Simulation summary

At the rigid-ion Morse (force field) level, BaSrTi₂O₆ (BST50) (Fm3̄m) (-2.4% biaxial strain in the (110) plane) shows an E_strain of 16.55 meV per atom and an average in-plane normal stress (+ tensile, − compressive) of -9.188 GPa. According to PET-OMAD-S+D3(BJ) (machine-learned potential), AlBNSb (P6̄m2) has a ΔHf of 0.32 eV atom⁻¹. Measurements on BaTiO3 (Pm-3m) find a volume of 12.86 Å³/atom (diffraction). At the PBE level, cubic BaTiO3 (Pm-3m) shows a mean atomic volume of 13.1 Å³ per atom. At the r2SCAN level, CrMoN2 (Pmma) shows a calculated band gap Eg of 0.00 eV. When AgF (NaCl structure, Fm-3m) is measured, the zone-centre TO phonon is 5.1 THz, or 170 cm⁻¹. According to MACE-MPA-0 (machine-learned potential), CsCl-type silver fluoride (remark: without LO-TO splitting) has a highest phonon wavenumber at q = 0 (without LO–TO splitting) of 125 cm-1. According to PBEsol, HfSnSe₄ (Cmmm) has a density ρ of 6.460 g/cm^3, an average nearest-neighbor distance of 2.635 Å, a length of lattice vector a of 8.876 Å, a lattice constant b of 9.046 Å, a c of 3.926 Å and a mean distance d_avg of the 3 nearest atoms from the Se site of 2.664 Å. According to PBE, CaHfS3 (P3m1) has a ΔHf of -1.63 eV atom⁻¹. According to LDA, KAgIn2S4 (I-4) has a directional harmonic mean hole mass ⟨1/mh*⟩⁻¹ of 2.337 m_e. At the PBEsol level, SiPbN₂F₂ (Cmmm) (remark: doubtful) shows a minimum first-shell coordination distance d_min of Pb of 2.026 Å and a distance from lead to the furthest atom in its first coordination sphere of 2.026 Å. According to PW91, PtNi₃ (Cmmm) has a mean density of states in a window of roughly ±0.2 eV centred on EF of 1.600 states/eV per atom, a near-EF spin polarization of -73.30 % and a highest spin moment of any atom of 0.771 Bohr magnetons. According to PBEsol, Ti₆IrAu (Pm3̄) (-1.5% uniaxial strain along [001]) has a density ρ of 9.040 g/cm^3, an average nearest-neighbor distance of 2.534 Å, a minimum first-shell coordination distance d_min of Ti of 2.422 Å, a distance from titanium to the furthest atom in its first coordination sphere of 3.068 Å and an average transverse strain of 0.501 %. According to PBEsol, a sheet of BiSbSeTe2 (-3% uniaxial strain along a shortest lattice vector) has a conduction-band effective mass of 0.10 m_e. According to PBE, ZrSiC₂ (P3m1) (+1% uniaxial strain along [1-100]) has a calculated band gap Eg of 0.79 eV. Measurements on unstrained TlCl (Pm-3m) find a volume of 29.68 Å³/atom (diffraction). At the PET-OMat-S (machine-learned potential) level, TlCl (thallium chloride) (Cmcm) (+1% biaxial strain in the (100) plane) shows a mean atomic volume of 33.9 Å³ per atom. At the revPBE level, Nb₃AlC₂ (P6₃/mmc) shows a mean atomic volume of 13.7 Å³ per atom. According to PET-OMat-S (machine-learned potential), AgCuAl2 (Cm) has a mean atomic volume of 15.3 Å³ per atom. At the non-SCC DFTB (tight binding) level, SiO2 (Fd-3m) (-1% biaxial strain in the (111) plane) shows a softest optical mode frequency at q = 0 (negative if unstable) of -135.4 cm-1. According to PBEsol, Li₂TaAsO₆ (R3) has a calculated band gap Eg of 2.65 eV. According to PBEsol, Ti4CN3 (R-3m) (+1.5% biaxial strain in the (0001) plane) has a mean atomic volume of 9.6 Å³ per atom. In the lab, unstrained Co0.25Ni0.75 (alloy, fcc, Fm-3m) shows a saturation moment per atom of 0.876 μB (298 K). According to WC, CoNi₃ (I4/mmm) (+3% uniaxial strain along [001]) has a net magnetic moment μ of 0.90 μB/atom. Experiment gives InTe (Fm-3m) a volume of 29.22 Å³/atom (diffraction). According to PBEsol, tetragonal indium monotelluride (I4/mcm) has a mean atomic volume of 30.5 Å³ per atom. According to PBE, Cs2Na2Sb2O5 (Cm) (+2% biaxial strain in the (010) plane) has a length of lattice vector a of 10.88 Å, a lattice constant b of 6.783 Å, a c of 7.983 Å, a density ρ of 3.586 g/cm^3, an average nearest-neighbor distance of 2.201 Å and a minimum first-shell coordination distance d_min of O of 1.932 Å. At the PBEsol level, a sheet of MgPbO2 (remark: doubtful) shows an E_vac − E_VBM of 4.39 eV. According to r2SCAN, Ti₃NbB₄ (Pm) has a mean density of states in a window of roughly ±0.2 eV centred on EF of 0.427 states/eV per atom. According to r²SCAN0, Mg₂SnHfO₆ (R3) has a calculated band gap Eg of 6.30 eV. At the RPBE level, a two-dimensional crystal of GeSb₂S₄ (-1% biaxial strain in its plane) (remark: doubtful) shows an E_vac − E_VBM of 4.83 eV. According to MACE-MPA-0 (machine-learned potential), LuBiTi2O6 (P4/mmm) has a ΔHf of -2.64 eV atom⁻¹. At the PBE level, SnP (tin monophosphide) (P6₃/mmc) (started as NiAs type) shows a mean atomic volume of 22.2 Å³ per atom. According to GFN1-xTB (tight binding), CdBi₄Te₇ (P3̄m1) has an elastic modulus C44 of 30.48 GPa. At the r2SCAN level, WMo3N4 (C2/m) (+4.5% shear strain between [100] and [010]) shows a mean density of states in a window of roughly ±0.2 eV centred on EF of 0.421 states/eV per atom, an E_strain of 17.22 meV per atom and a τ_shear of 12.13 GPa. According to rev-vdW-DF2, As4PI (P4mm) (remark: doubtful) has a c of 11.56 Å. At the PET-OMat-S (machine-learned potential) level, Mn₂Cu₂GeSb (Pmm2) shows a softest optical mode frequency at q = 0 (negative if unstable) of 62.60 cm-1.